{"compound": "Nb₃Mo₁₃", "space_group": "Amm2", "system": "Re_Mo (site 6 of 7), 1 in 26", "method": "r2SCAN", "lattice constant a [Å]": 8.971, "lattice constant b [Å]": 6.362, "lattice constant c [Å]": 8.970, "mean distance from the doped site to its 8 nearest neighbours [Å]": 2.742, "change in volume per atom [%]": -0.166}
{"compound": "ReB2-type RuB2", "space_group": "P63/mmc", "method": "r2SCAN", "lattice constant a [Å]": 2.916, "lattice constant c [Å]": 7.240, "density [g/cm³]": 7.642, "mean distance to the nearest neighbour [Å]": 1.962, "shortest distance between two atoms [Å]": 1.848, "experimental value": "RuB2 (Pmmn): density 7.567 g/cm³ (X-ray)"}
{"compound": "orthorhombic gersdorffite (NiAsS)", "method": "r2SCAN", "lattice constant a [Å]": 5.677, "lattice constant b [Å]": 5.677, "lattice constant c [Å]": 5.666, "density [g/cm³]": 6.026, "mean distance to the nearest neighbour [Å]": 2.312, "shortest distance between two atoms [Å]": 2.304, "experimental value": "NiAsS (gersdorffite): density 5.964 g/cm³ (299 K, X-ray cell volume)"}
{"compound": "thortveitite (Sc2Si2O7)", "space_group": "C2/m", "system": "Br substituting for O (site 3 of 3), 1 in 21", "method": "r2SCAN", "lattice constant a [Å]": 6.600, "lattice constant b [Å]": 8.642, "lattice constant c [Å]": 4.766, "mean distance from the doped site to its nearest neighbour [Å]": 2.223, "change in volume per atom [%]": 4.873}
{"compound": "BaMg2", "space_group": "P63/mmc", "method": "r2SCAN", "lattice constant a [Å]": 6.658, "lattice constant c [Å]": 10.56, "density [g/cm³]": 3.047, "mean distance to the nearest neighbour [Å]": 3.402, "shortest distance between two atoms [Å]": 3.201, "experimental value": "a = 6.649, c = 10.676 Å (MgZn2 type (C14))"}
{"compound": "α-MoO₃", "system": "Ge_O (site 1 of 3), 4.17% Ge", "method": "r²SCAN+rVV10", "lattice constant a [Å]": 13.76, "lattice constant b [Å]": 3.680, "lattice constant c [Å]": 3.996, "mean distance from the doped site to its nearest neighbour [Å]": 1.860, "change in volume per atom [%]": 2.279}
{"compound": "BaV₃O₈", "space_group": "P2₁/m", "method": "r2SCAN", "lattice constant a [Å]": 7.423, "lattice constant b [Å]": 5.530, "lattice constant c [Å]": 8.233, "experimental value": "a = 7.432, b = 5.549, c = 8.2 Å (monoclinic, powder XRD, on the paper's own axes)"}
{"compound": "PtTe", "space_group": "R3̄m", "system": "Sn_Pt, 25% Sn", "method": "r²SCAN+D3(BJ)", "lattice constant a [Å]": 3.990, "lattice constant c [Å]": 20.78, "mean distance from the doped site to its 6 nearest neighbours [Å]": 2.885, "change in volume per atom [%]": 4.818}
{"compound": "Ta₃B₂", "space_group": "P4/mbm", "method": "r2SCAN", "lattice constant a [Å]": 6.182, "lattice constant c [Å]": 3.288, "experimental value": "a = 6.184 Å (U3Si2 type)"}
{"compound": "Ca₂LaAl₉", "space_group": "R3̄m", "system": "Mg_Ca, 1 in 8", "method": "r2SCAN", "lattice constant a [Å]": 5.640, "lattice constant c [Å]": 26.59, "mean distance from the doped site to its 16 nearest neighbours [Å]": 3.326, "change in volume per atom [%]": -0.729}
{"compound": "Mg₃RhAl₃Si₂", "space_group": "P31m", "method": "r2SCAN", "lattice constant a [Å]": 6.660, "lattice constant c [Å]": 3.970}
{"compound": "CaYPd₄Ga₂", "space_group": "P6̄m2", "method": "r2SCAN", "lattice constant a [Å]": 4.358, "lattice constant c [Å]": 9.236}
{"compound": "Ba₃Sc₄O₉", "space_group": "R3̄m", "method": "r2SCAN", "lattice constant a [Å]": 5.789, "lattice constant c [Å]": 23.82}
{"compound": "cubic antiperovskite Sr₃SnO", "system": "Lu_Sr, 1 in 24", "method": "r2SCAN", "lattice constant a [Å]": 5.126, "mean distance from the doped site to its 2 nearest neighbours [Å]": 2.250, "change in volume per atom [%]": -1.243}
{"compound": "ordered Ga₀.₈₇₅Al₀.₁₂₅P₀.₇₅As₀.₂₅", "space_group": "Cmm2", "system": "Sn_As, 1 in 4", "method": "r2SCAN", "lattice constant a [Å]": 7.785, "lattice constant b [Å]": 7.793, "lattice constant c [Å]": 11.19, "mean distance from the doped site to its 4 nearest neighbours [Å]": 2.569, "change in volume per atom [%]": 1.562}
{"compound": "BaLaNiRuO₆", "space_group": "I4̄", "system": "Fe_Ru, 1 in 4", "method": "r2SCAN", "lattice constant a [Å]": 5.555, "lattice constant c [Å]": 7.971, "mean distance from the doped site to its 6 nearest neighbours [Å]": 1.895, "change in volume per atom [%]": -1.561}
{"compound": "K₂NaFeO₃", "space_group": "Cmme", "system": "Br_O (next to 1 Fe), 1 in 12", "method": "HSE06", "lattice constant a [Å]": 6.249, "lattice constant b [Å]": 11.26, "lattice constant c [Å]": 7.008, "mean distance from the doped site to its nearest neighbour [Å]": 2.724, "change in volume per atom [%]": 7.555}
{"compound": "Co", "space_group": "Fm3̄m", "system": "Hf_Co, 3.7% Hf", "method": "r2SCAN", "lattice constant a [Å]": 3.550, "mean distance from the doped site to its 12 nearest neighbours [Å]": 2.584, "change in volume per atom [%]": 3.082}
{"compound": "chalcopyrite CdSiAs₂", "space_group": "I4̄2d", "system": "Cl_As, 1 in 16", "method": "HSE06", "lattice constant a [Å]": 5.911, "lattice constant c [Å]": 11.17, "mean distance from the doped site to its 4 nearest neighbours [Å]": 2.840, "change in volume per atom [%]": 1.607}
{"compound": "Li2BaAs2", "space_group": "I4/mmm", "method": "r2SCAN", "lattice constant a [Å]": 4.547, "lattice constant c [Å]": 10.67}
{"compound": "Y₁₀In₃Sn₃", "space_group": "P6̄2m", "method": "r2SCAN", "lattice constant a [Å]": 8.965, "lattice constant c [Å]": 6.694}
{"compound": "ZnSnSb₂", "space_group": "I4̄2d", "system": "Ta_Sn, 1 in 8", "method": "r2SCAN", "lattice constant a [Å]": 6.306, "lattice constant c [Å]": 12.62, "mean distance from the doped site to its 4 nearest neighbours [Å]": 2.714, "change in volume per atom [%]": -0.577}
{"compound": "VNiSi", "space_group": "P3m1", "system": "As substituting for Si (next to 4 Ni), 1 in 12", "method": "r2SCAN", "lattice constant a [Å]": 3.812, "lattice constant c [Å]": 9.753, "mean distance from the doped site to its 4 nearest neighbours [Å]": 2.339, "change in volume per atom [%]": 0.776}
{"compound": "Mg₂SiO₄", "space_group": "Cmc2₁", "system": "Se_Mg (6-fold site), 1 in 20", "method": "HSE06", "lattice constant a [Å]": 2.762, "lattice constant b [Å]": 9.419, "lattice constant c [Å]": 9.534, "mean distance from the doped site to its 6 nearest neighbours [Å]": 2.289, "change in volume per atom [%]": 2.507}